First-principles data

ordered Cd₀.₅Zn₀.₅Te (I4̄2d) | HSE | volume: 32.0 Å³ per atom
NaClO₄ (Pnma) | r²SCAN | volume: 12.8 Å³ per atom; vs lab value: NaClO4 (Cmcm): volume 13.58 Å³/atom (diffraction)
BaPd₂In₂ (P4/nmm) | r²SCAN+rVV10 | volume: 24.4 Å³ per atom
cubic Ba₂YTaO₆ | r²SCAN | volume: 15.1 Å³ per atom
Sr₆ScGa(BO₃)₆ (R3̄) | r²SCAN | volume: 11.9 Å³ per atom
B20 RuGe (P2₁3) | r²SCANh | volume: 14.1 Å³ per atom
K₃Mn₂O₈ (R3̄m) | r²SCAN+U | volume: 15.4 Å³ per atom
Cs₂Zn₃F₈ (Cmmm) | r²SCAN | volume: 14.3 Å³ per atom